At the PET-OMat-S+D3(BJ) (machine-learned potential) level, WCl6 [P-31m, no. 162] shows a volume of 25.9 Å3/atom. As measured, WCl6 (R-3) has a volume of 25.50 Å³/atom (diffraction).
According to PBEsol, Sc3Ir2Cd3 [P-62m, no. 189] has a second-order elastic constant C33 of 158.4 GPa, a second-order elastic constant C44 of 45.27 GPa, an isotropic Poisson ratio (VRH) of 0.326, a v_L (polycrystal) of 4.205 km/s, a transverse sound velocity v_t of the polycrystalline aggregate of 2.139 km/s and a θ_D from the mean sound velocity of 267.9 K.
According to PBEsol, Cr2Ti3Hf2N7 [R3m, no. 160] has a magnetic moment of 0.29 μB per atom.
At the HSE06 level, Zr3NbFe2 [P4/mmm, no. 123] shows a DOS within ~0.2 eV of E_F of 0.464 states/eV per atom, a Hill-averaged shear modulus G_H of 80.66 GPa, a Hill Young's modulus E_H of 204.7 GPa, a second-order elastic constant C11 of 291.5 GPa, a second-order elastic constant C12 of 74.07 GPa and a second-order elastic constant C13 of 98.74 GPa.
According to MEAM (force field), MoPd4 [I4/m] has a Hill-averaged shear modulus G_H of 59.25 GPa, a Hill Young's modulus E_H of 162.8 GPa, a second-order elastic constant C11 of 280.5 GPa, a second-order elastic constant C12 of 171.1 GPa, a second-order elastic constant C13 of 191.3 GPa and a second-order elastic constant C33 of 262.0 GPa.
At the PBEsol level, Ti4CrN4 [I4/m, no. 87] (+3.6% isotropic strain within the (001) plane) shows a computed electronic band gap of 0.00 eV.
At the HSE06 level, UNCl [P4/nmm, no. 129] (+1% [001] uniaxial strain) (remark: doubtful) shows a computed electronic band gap of 0.65 eV.
According to PBEsol, In2CoNiSn2 [R3m, no. 160] has a volume of 19.1 Å3/atom.